Ba3ZrSn2O9 (No. 164) by PBE => bulk modulus 140 GPa
SrSnPb2 (P4/mmm) by r2SCAN => volume 30.5 Å³ per atom
HfGe2Si3N8 (No. 5) by r2SCAN => electron effective mass 0.45 electron masses
MgLaYO4 (I4mm), on the lattice of MgLaScO4 by r2SCAN => mean distance to the nearest neighbour 2.045 Å, mean distance from the Y site to its first shell of neighbours 2.184 Å
Li2ZrWO6 (No. 146), under biaxial strain of -1.5% in the (0001) plane, other dimensions fixed by MACE-MPA-0 (machine-learned potential) => energy relative to the unstrained cell 4.208 meV/atom, mean in-plane stress, positive in tension -4.098 GPa
Ba2ZrSnO6 (No. 123) by HSE06@PBE => theoretical smallest direct gap 4.359 eV; vs measured: BaZr0.5Sn0.5O3 (alloy, Pm-3m): band gap = 4.2 eV (UV-vis diffuse reflectance at room temperature)
Sr2ZrSnO6 (I4/m) by PBEsol => volume 13.5 Å³ per atom
GeSi3 (No. 11) by GW (G0W0 from PBE) => theoretical band gap 0.78 eV
In2GaP2Bi (P3m1), -1% biaxial strain in the (0001) plane by SevenNet-l3i5 (machine-learned potential) => volume 28.0 Å³ per atom
MgZnPI, isolated sheet, uniaxially strained in-plane by +3%, normal to a shortest lattice vector, remaining dimensions unchanged by LDA => theoretical band gap 0.88 eV
ScPbPBr2 (No. 187), at the lattice parameters of ScPbPI2 by r²SCAN+rVV10 (remark: doubtful) => electron effective mass 1.64 electron masses
CdI2-type stannic selenide, under uniaxial strain of -1% in the [1-100] direction by rev-vdW-DF2 (remark: without LO-TO splitting) => highest zone-center phonon 231 cm⁻¹